Calculated properties

β-lithium arsenate
functional: DFT (r2SCAN)
atomic volume: 10.4 Å³/atom

BiNaO<sub>2</sub> (C2/c)
functional: DFT (r2SCAN)
atomic volume: 15.5 Å³/atom
measured: volume 15.60 Å³/atom (diffraction)

HgBaO<sub>2</sub> (R-3m)
functional: DFT (r2SCAN)
atomic volume: 23.8 Å³/atom
measured: HgBaO2 (P6322): volume 20.59 Å³/atom (diffraction)

Sc3S (Cmcm)
functional: DFT (r2SCAN)
atomic volume: 20.0 Å³/atom

orthorhombic tantalum nickel selenide
functional: r²SCAN+rVV10
atomic volume: 22.1 Å³/atom

TmSeO<sub>3</sub>F (P2<sub>1</sub>/c)
functional: DFT (r2SCAN)
atomic volume: 12.9 Å³/atom

LiBa<sub>4</sub>CuO<sub>10</sub>C<sub>2</sub> (I-42m)
functional: DFT (r2SCAN)
atomic volume: 14.1 Å³/atom

WTa (Fd-3m)
functional: DFT (r2SCAN)
atomic volume: 16.8 Å³/atom